formula  space group  experiment  method  V/N [Å3/atom]
cadmium chloride (CdCl2)  R-3m  volume = 24.94 Å³/atom (diffraction)  LDA  22.8
CdInGaO4  Imma  -  PBE  13.1